Simulation summary

We ran DFT-r2SCAN on TiLi2 [P6/mmm, hexagonal] and found that its cell volume per atom is 16.9 Å³ per atom. We ran DFT-PBEsol on ordered Mg0.5Cd0.5S [I-42d, tetragonal] and found that its static dielectric constant κ is 7.9. When Al6SbAs5 [Cm, monoclinic] is calculated with r2SCAN+rVV10 (remark: doubtful: it includes the strain energy of another functional's geometry), the ΔEf is -0.25 eV atom⁻¹. We ran PET-OMat-S (machine-learned potential) on Ba5Ta4O15 [P-3m1, trigonal] (-1.6% uniaxial strain parallel to [1-100]) and found that its energy difference ΔE with respect to the unstrained lattice is 2.141 meV per atom and its σ (uniaxial, tension positive) is -2.936 GPa. We ran PET-OMAD-S (machine-learned potential) on Ca2Mg3Cu [R-3m, rhombohedral] and found that its elastic constant C44 is 19.21 GPa, its polycrystalline Poisson's ratio ν (Hill average) is 0.272, its vL (polycrystal) is 4.891 km/s, its vt (polycrystal) is 2.739 km/s and its θD^el is 312.9 K. We ran DFT-PBEsol on InNiSb [F-43m, cubic] and found that its density of states within about 0.4 eV of the Fermi energy is 0.413 states/eV per atom. We ran GAM on HfTaNbAl9 [Fmm2, orthorhombic] and found that its cell volume per atom is 15.9 Å³ per atom. When YHf2N3 [P-3m1] (-2% uniaxial strain along [0001]) is calculated with DFT-r2SCAN, the lattice parameter a is 3.279 angstrom, the lattice constant c is 7.924 angstrom, the density is 10.98 g/cc, the mean nearest-neighbor separation is 2.276 angstrom, the minimum first-shell coordination distance d_min of Hf is 2.241 angstrom and the longest Hf–neighbour distance in the first coordination sphere is 2.286 angstrom. We ran DFT (LDA) on ordered In2Sb0.5P0.5Bi [I-4, tetragonal] and found that its cell volume per atom is 32.5 Å³ per atom. We ran DFT-PBEsol on chalcopyrite cadmium tin diarsenide (+3% [110] uniaxial strain, lateral dimensions fixed) and found that its energy difference ΔE with respect to the unstrained lattice is 6.954 meV per atom and its σ (uniaxial, tension positive) is 2.594 GPa. We ran SCAN+rVV10 on Zr3S2Se4 [P-3m1, trigonal] (biaxially strained by +2% in the (0001) plane, cell otherwise fixed) and found that its calculated smallest direct gap is 1.101 eV. We ran DFT-PBEsol on Cs2NaAlF6 [Fm-3m, cubic] (remark: without LO-TO splitting) and found that its highest Γ-point phonon frequency is 521 cm^-1. When ordered In0.5Ga0.5P0.5Sb0.5 [P2221, orthorhombic] is calculated with DFT-HSE06, the cell volume per atom is 27.2 Å³ per atom. When orthorhombic platinum monosilicide (+2% uniaxial strain parallel to [001]) is calculated with DFT-PBEsol, the density of states within about 0.2 eV of the Fermi energy is 0.250 states/eV per atom, the energy difference ΔE with respect to the unstrained lattice is 3.805 meV per atom and the σ (uniaxial, tension positive) is 3.879 GPa. We ran DFT-PBEsol on Ba2Y2Ag2S4TeSe [Amm2] and found that its cell volume per atom is 26.0 Å³ per atom. We ran vdW-DF-cx on S [Cmme] and found that its calculated E_gap is 0.97 eV. As measured, S (native sulfur, Fddd) has a band gap of 2.6 eV (approximate). When CaInO2I [C2/m, monoclinic] is calculated with DFT-PBEsol, the average electron effective mass is 0.30 m0. When Mg2CuSi2 [P4/mbm] is calculated with DFT-r2SCAN, the cell volume per atom is 16.4 Å³ per atom. When Sc2InAl2N5 [C2/m] is calculated with DFT-r2SCAN, the cell volume per atom is 10.5 Å³ per atom. When Ta2Nb2MoP5 [P-6m2, hexagonal] is calculated with DFT-r2SCAN, the electron-phonon resistivity at 300 K is 31.9 μΩ-cm. When Pb2AlNbO6 [Fm-3m] is calculated with DFT-PBEsol, the cell volume per atom is 12.0 Å³ per atom. When Nb [Fddd] is calculated with r2SCAN+SOC, the cell volume per atom is 18.4 Å³ per atom. When Nb (Im-3m) is measured, the volume is 18.56 Å³/atom (diffraction). When ordered Cs1.5Li0.5Mo0.5W0.5O4 [P3m1, trigonal] is calculated with DFT-r2SCAN (remark: without LO-TO splitting), the highest Γ-point phonon frequency is 956 cm^-1. When NiPdZn2As2 [P-4m2, tetragonal] is calculated with DFT-r2SCAN, the lowest optical-branch frequency at the BZ center (negative for an imaginary mode) is 66.93 cm^-1. When low-pressure magnesium boronitride is calculated with rSCAN, the ΔEf is -1.10 eV atom⁻¹. We ran DFT-HSE06 on CaMg2As2O8 [P-3] and found that its ΔEf is -2.19 eV atom⁻¹. When CuGePTe [R3m, rhombohedral] is calculated with DFT-HSE06, the cell volume per atom is 23.1 Å³ per atom. When KSbS [P21/m, monoclinic] is calculated with DFT-HSE06, the calculated smallest direct gap is 1.049 eV. We ran DFT (LDA) on Li2AgAuZrS4 [I222, orthorhombic] and found that its hole eff. mass (directional harmonic avg.) is 0.710 m0. We ran DFT-HSE06 on ScZr2PdCu2Al3 [Amm2] and found that its ΔEf is -0.63 eV atom⁻¹. When CsLuO2 [R-3m, rhombohedral] is calculated with DFT-PBEsol, the cell volume per atom is 17.3 Å³ per atom. We ran DFT-HSE06 on hexagonal H4NF (under an applied pressure of 9 GPa) and found that its calculated smallest direct gap is 8.254 eV.